formula & space group & system & measured & theory & remark & bulk modulus K [GPa] \\
\hline
cubic SrZrO3 & Pm-3m & - & SrZrO3 (Pnma): bulk modulus = 157 GPa (powder, quoted from McKnight et al. and Knight and Bull) & PBEsol & - & 169 \\
spinel Rh2MgO4 & - & - & - & PBE & - & 165 \\
AlGaInN3 & P3m1, trigonal & - & - & PET-MAD-S 1.6+D3(BJ) (machine-learned potential) & - & 180 \\
tin monosulfide & Pnma, orthorhombic & - & bulk modulus = 38.68 GPa (polycrystal, 97% dense, ultrasonic speeds) & PET-MAD-S 1.6 (machine-learned potential) & - & 26 \\
TiCdO2S & P4/mmm, tetragonal & - & - & MACE-MPA-0 (machine-learned potential) & - & 117 \\
Zr2HfBa3O9 & P4/mmm, tetragonal & - & - & MACE-MPA-0 (machine-learned potential) & - & 153 \\
Ca3ZnO4 & R-3m & - & - & MACE-MPA-0 (machine-learned potential) & - & 117 \\
SnPbBa2O6 & P4/mmm, tetragonal & - & - & SevenNet-0 (machine-learned potential) & - & 115 \\
Zn2Cd2Se2TeS & P3m1, trigonal & - & - & Stillinger-Weber (force field) & - & 67 \\
MnFe2PtNi8 & Pmmm & - & - & MACE-MPA-0 (machine-learned potential) & - & 203 \\
MoTaC2 & P-6m2, hexagonal & - & - & PET-OMat-S (machine-learned potential) & - & 241 \\
cubic rubidium germanium iodide & - & - & - & PET-OMAD-S (machine-learned potential) & - & 20 \\
HfMo2SnO8 & P-4m2 & - & - & MACE-MPA-0 (machine-learned potential) & - & 210 \\
SbScSeTe2 & R3m, rhombohedral & - & - & LDA & - & 46 \\
CdLi3 & Fm-3m, cubic & - & - & PET-OMat-S (machine-learned potential) & - & 22 \\
antifluorite magnesium stannide & Fm-3m, cubic & - & bulk modulus = 41.3 GPa (single crystal, from measured single-crystal elastic constants) & PBE & - & 41 \\
KBi2 & Fd-3m & - & - & LDA & - & 36 \\
fluorite-type CoSi2 & Fm-3m & - & CoSi2 (Fm-3m): bulk modulus = 158 GPa (298 K, 660 Å film on Si(100), from fitted C11 and C12, Brillouin scattering) & PBE & - & 179 \\
AlGa2LuO6 & Cm, monoclinic & - & - & SevenNet-l3i5 (machine-learned potential) & - & 140 \\
Zn3S2Se & C222 & - & - & MACE-MPA-0+D3(BJ) (machine-learned potential) & - & 77 \\
rutile tungsten dioxide & - & - & - & PET-OMAD-S (machine-learned potential) & - & 285 \\
Zr3HfSi4Se4 & I4mm, tetragonal & - & - & MACE-MPA-0 (machine-learned potential) & doubtful: it relaxed to a cell whose proportions differ from the given one's by over 8% & 97 \\
Zn6S3SeTe2 & P3m1, trigonal & - & - & Stillinger-Weber (force field) & - & 100 \\
CaF2-type Ga2Pt & - & - & - & MACE-MPA-0 (machine-learned potential) & - & 90 \\
CrTiN2 & P4/mmm & - & - & PBE & - & 261 \\
maldonite (BiAu2) & - & - & - & r2SCAN & - & 111 \\
AlYO3 & P3m1 & - & AlYO3 (Pnma): bulk modulus = 192 GPa & MACE-MPA-0 (machine-learned potential) & doubtful: it relaxed to a cell whose proportions differ from the given one's by over 8% & 83 \\
ScBN2 & P4/mmm, tetragonal & - & - & PBE & - & 200 \\
NbCuKN2 & P-4m2, tetragonal & - & - & PET-OMat-S (machine-learned potential) & - & 55 \\
yttrium disilicide & P6/mmm, hexagonal & keeping the YGa2 lattice & - & PET-MAD-S 1.6 (machine-learned potential) & - & 64 \\
BaInAs & P3m1 & - & - & PBE & - & 34 \\
NaBiSSe & R3m & - & - & PET-OMAD-S+D3(BJ) (machine-learned potential) & - & 41 \\